DFT results

rhombohedral ScIn2Se4 (space group No. 166) | r²SCAN | bulk modulus: 26 GPa
orthorhombic ZrNb3C (space group No. 62) | r²SCAN | bulk modulus: 176 GPa
hexagonal Ni7P4 (space group No. 187) | r²SCAN | bulk modulus: 189 GPa
tetragonal CaLaN4 (space group No. 123) | r²SCAN | bulk modulus: 108 GPa
monoclinic Sr2SiSe4 (space group No. 14) | r2SCAN+rVV10 | bulk modulus: 32 GPa
monoclinic Pd7Au5 (space group No. 12) | r²SCAN | bulk modulus: 170 GPa
monoclinic Ti2FeRu3Rh2B2 (space group No. 10) | r²SCAN | bulk modulus: 252 GPa
trigonal In3Te2 (space group No. 164) | r²SCAN | bulk modulus: 23 GPa
monoclinic TiSn9O20 (space group No. 12) | r²SCAN | bulk modulus: 210 GPa
monoclinic mercurous azide (space group No. 14) | r2SCAN+rVV10 | bulk modulus: 29 GPa
tetragonal Gd2InGe2 (space group No. 127) | r²SCAN | bulk modulus: 70 GPa
monoclinic Al2GeI8 (space group No. 12) | r2SCAN+rVV10 | bulk modulus: 10 GPa
monoclinic Ba4Pd (space group No. 10) | r²SCAN | bulk modulus: 10 GPa
Mg2ZnAs2 (space group Ibca) | r2SCAN+rVV10 | bulk modulus: 60 GPa
PdSnS (space group P213) | r²SCAN | bulk modulus: 104 GPa
ilmenite-type manganese metagermanate | r2SCAN+U+rVV10 | bulk modulus: 189 GPa
orthorhombic Au8In2Al (space group No. 71) | r²SCAN | bulk modulus: 81 GPa
monoclinic Y2Hf2N3 (space group No. 12) | r2SCAN+rVV10 | bulk modulus: 170 GPa
YGe5 (space group Cmcm) | r²SCAN | bulk modulus: 74 GPa
pyrite-type platinum diarsenide | r²SCAN | bulk modulus: 153 GPa [measured: bulk modulus = 220 GPa (high-pressure equation of state)]
triclinic IrMoSb4C6O6F26 (space group No. 1) | r2SCAN+rVV10 | bulk modulus: 15 GPa
MgHf4N5 (space group I4/m) | r²SCAN | bulk modulus: 258 GPa
Bi2I4O13 (space group P212121) | r2SCAN+rVV10 | bulk modulus: 45 GPa
Pu2Hg3Bi3 (space group Pmmm) | r²SCAN | bulk modulus: 51 GPa
tetragonal Zr3GeO8 (space group No. 121) | r2SCAN+rVV10 | bulk modulus: 224 GPa
VO(AsO4) (space group P4/n) | r2SCAN+U | bulk modulus: 39 GPa
monoclinic TmAuW2O8 (space group No. 13) | r²SCAN | bulk modulus: 77 GPa
LaMn3Ga4O12 (space group Im-3) | r2SCAN+U | bulk modulus: 212 GPa
tetragonal ZrGeTe (space group No. 129) | DFT-LDA | bulk modulus: 106 GPa
tetragonal Ni2Al3 (space group No. 139) | r²SCAN | bulk modulus: 155 GPa
hexagonal ordered HfAs0.5P0.5 (space group No. 194) | r²SCAN | bulk modulus: 141 GPa
moganite (silica) | r2SCAN+rVV10 | bulk modulus: 34 GPa [measured: SiO2 (amorphous): bulk modulus = 36.9 GPa]